First-principles data

compound & symmetry & system & method & remark & result & observed \\
\hline
MoReTe$_8$W$_2$ & Pm, #6 & uniaxial [100] strain of -1.6% & PBE+D3(BJ) & - & average DOS within approximately ±0.4 eV of the Fermi level 0.358 states/eV per atom; strain energy per atom 2.861 meV/atom; σ$_{uniaxial}$ (tensile > 0) -2.248 GPa & - \\
ordered VS$_{1.5}$Te$_{0.5}$ & Imm2, #44 & fixed Mo$_2$S$_3$Te cell & LDA & - & average DOS within approximately ±0.4 eV of the Fermi level 0.755 states/eV per atom; spin polarisation in the vicinity of the Fermi level -7.97 %; highest spin magnetic moment among all atomic sites 0.499 Bohr magnetons & - \\
FeMn$_2$Te$_3$ & R-3c, #167 & 2 GPa & revPBE & - & average DOS within approximately ±0.4 eV of the Fermi level 1.046 states/eV per atom; spin polarisation in the vicinity of the Fermi level -33.82 %; highest spin magnetic moment among all atomic sites 2.575 Bohr magnetons & - \\
NbS$_6$Se$_2$W$_3$ & P3m1, #156 & - & r2SCAN+D3(BJ)-ATM & - & average DOS within approximately ±0.4 eV of the Fermi level 0.191 states/eV per atom & - \\
AsClFeZn & Cm, #8 & (001) in-plane biaxial strain of +2.4% & LDA & doubtful & average DOS within approximately ±0.4 eV of the Fermi level 0.922 states/eV per atom & - \\
AlAu$_2$O$_4$Pb & P-6m2, #187 & - & r²SCAN & - & average DOS within approximately ±0.4 eV of the Fermi level 0.249 states/eV per atom & - \\
MoPt$_2$Si$_3$ & Pmc2$_1$, #26 & (001) in-plane biaxial strain of +2% & PBEsol & - & average DOS within approximately ±0.4 eV of the Fermi level 0.215 states/eV per atom; strain energy per atom 14.91 meV/atom; mean biaxial stress (tension positive) 7.917 GPa & - \\
IrNiSi$_4$ & R-3m, #166 & - & PBEsol & - & average DOS within approximately ±0.4 eV of the Fermi level 0.253 states/eV per atom & - \\
Ti8Si5Ge3 & Pm & -1% biaxial strain in the (001) plane & PBE & - & average DOS within approximately ±0.4 eV of the Fermi level 0.555 states/eV per atom & - \\
Cs$_2$O$_8$ScTa$_2$ & P4/mmm, #123 & - & PBE & doubtful & average DOS within approximately ±0.4 eV of the Fermi level 0.384 states/eV per atom & - \\
TiTaC2 & P4/mmm & - & PBEsol & - & average DOS within approximately ±0.4 eV of the Fermi level 0.290 states/eV per atom; relative energy E$_{rel}$ (reference: R-3m ordering) -7.505 meV/atom & - \\
Co$_6$Ge$_6$Ti & P6/mmm, #191 & - & r²SCAN & - & average DOS within approximately ±0.4 eV of the Fermi level 0.625 states/eV per atom & - \\
Ru$_5$Si$_3$ & Pbam, #55 & under uniaxial strain of +2.4% in the [001] direction, other dimensions fixed & LDA & doubtful & average DOS within approximately ±0.4 eV of the Fermi level 0.733 states/eV per atom & - \\
WCr3O8 & Cmmm & +1.6% biaxial strain in the (001) plane & PBE & - & average DOS within approximately ±0.4 eV of the Fermi level 0.250 states/eV per atom; spin polarisation in the vicinity of the Fermi level 81.10 %; highest spin magnetic moment among all atomic sites 2.712 Bohr magnetons & - \\
MoS$_8$VW$_2$ & Pmm2, #25 & (010) in-plane biaxial strain of +0.75% & LDA & - & average DOS within approximately ±0.4 eV of the Fermi level 0.235 states/eV per atom; strain energy per atom 1.784 meV/atom; mean biaxial stress (tension positive) 2.244 GPa & - \\
delta3-MoN & - & - & PBEsol & - & average DOS within approximately ±0.4 eV of the Fermi level 0.404 states/eV per atom & - \\
kagome LuMn6Sn6 & P6/mmm & +1% biaxial strain in the (0001) plane & WC & - & average DOS within approximately ±0.4 eV of the Fermi level 0.618 states/eV per atom; spin polarisation in the vicinity of the Fermi level -16.40 %; highest spin magnetic moment among all atomic sites 2.372 Bohr magnetons & unstrained LuMn6Sn6 (P6/mmm): ordered moment 2.15 μB (for Mn, roughly, at 2 K, by neutron diffraction) \\
Co10NiIr & P3m1 & - & PBE & - & average DOS within approximately ±0.4 eV of the Fermi level 1.044 states/eV per atom; spin polarisation in the vicinity of the Fermi level -50.59 %; highest spin magnetic moment among all atomic sites 1.720 Bohr magnetons & - \\
C$_6$HfMo$_3$Ta$_2$ & Pm, #6 & [001]–[010] shear strain: +1.8% & PBE & - & average DOS within approximately ±0.4 eV of the Fermi level 0.400 states/eV per atom & - \\
In$_9$La$_2$Mg & P-3m1, #164 & (0001) in-plane biaxial strain of +1.5% & PBE & - & average DOS within approximately ±0.4 eV of the Fermi level 0.545 states/eV per atom; strain energy per atom 3.885 meV/atom; mean biaxial stress (tension positive) 1.405 GPa & - \\
Cd$_6$Se$_5$Sn$_2$Te$_3$ & Pm, #6 & - & LDA & - & average DOS within approximately ±0.4 eV of the Fermi level 0.152 states/eV per atom & - \\
CoCuNiRh & Pmm2, #25 & Pmm2 chemical order, 50% hetero-pairs & r²SCAN & - & average DOS within approximately ±0.4 eV of the Fermi level 0.977 states/eV per atom; spin polarisation in the vicinity of the Fermi level -64.09 %; highest spin magnetic moment among all atomic sites 2.146 Bohr magnetons & - \\
CaMnO$_2$S & P4/mmm, #123 & 4 GPa & revTPSS & - & average DOS within approximately ±0.4 eV of the Fermi level 0.231 states/eV per atom; highest spin magnetic moment among all atomic sites 2.376 Bohr magnetons & - \\
S$_8$SnTaW$_2$ & Pmm2, #25 & - & LDA & - & average DOS within approximately ±0.4 eV of the Fermi level 0.239 states/eV per atom & - \\